First-principles data

- silicon dichloride (SiCl2) (Cmcm, orthorhombic): r2SCAN+rVV10 volume 29 Å³/atom; vs lab value: SiCl2 (C2/c): volume = 30.35 Å³/atom (293 K, diffraction)
- ZrTiHSe (P4/nmm, tetragonal): r2SCAN+rVV10 volume 15 Å³/atom
- Sr2PBr (R-3m, rhombohedral): r2SCAN+rVV10 volume 31 Å³/atom
- titanium(III) oxide (Ti2O3) (C2/c, monoclinic): r2SCAN+U volume 11 Å³/atom; vs lab value: Ti2O3 (R-3c): volume = 10.44 Å³/atom (diffraction)
- CsNi8Si8 (P4/m, tetragonal): r2SCAN volume 16 Å³/atom
- Mg8MoSn7Sb16 (P-4, tetragonal): r2SCAN+rVV10 volume 34 Å³/atom
- NaSc6HfTa2C6Cl6 (C2/m, monoclinic): r2SCAN volume 16 Å³/atom
- gallium antimonate (GaSbO4) (P2_1/c, monoclinic): r2SCAN+rVV10 volume 11 Å³/atom
- CsPtGa4Ge2 (P4/mmm): r2SCAN volume 23 Å³/atom
- Zn(OH)F (P212121): HSE06 volume 9 Å³/atom; vs lab value: Zn(OH)F (Pnma): volume = 9.38 Å³/atom (diffraction)
- K47Mg8Cd2I63 (Pmm2, orthorhombic): r2SCAN+rVV10 volume 45 Å³/atom
- Re5Pd2 (R-3m): r2SCAN volume 15 Å³/atom
- ZrNiGe (P-62m, hexagonal): r2SCAN volume 16 Å³/atom
- Nb5Se4 (I4/m, tetragonal): r2SCAN volume 19 Å³/atom
- CsSc9Ir8Pt4Al5Te2 (Pmmm, orthorhombic): r2SCAN volume 19 Å³/atom
- Rh2GaAs (Pmc2_1, orthorhombic): r2SCAN+rVV10 volume 15 Å³/atom
- CaGeO3 wollastonite (P-1): r2SCAN volume 14 Å³/atom; vs lab value: volume = 14.31 Å³/atom (diffraction)
- Ba2HfO4 (I4/mmm, tetragonal): PBEsol volume 16 Å³/atom
- Ti2CBi2 (R-3m, rhombohedral): vdW-DF-cx volume 20 Å³/atom
- TlIn3P4 (I-42m, tetragonal): r2SCAN+rVV10 volume 26 Å³/atom
- Ta2Nb2C3As2 (R-3m): r2SCAN volume 14 Å³/atom
- NiGa16TiSn6O40 (P1, triclinic): r2SCANh volume 12 Å³/atom
- Sr7FeTa4V4O24 (P1, triclinic): r2SCAN+U volume 12 Å³/atom
- magnesium tin nitride (MgSnN2) (P-4m2, tetragonal): r2SCAN+rVV10 volume 14 Å³/atom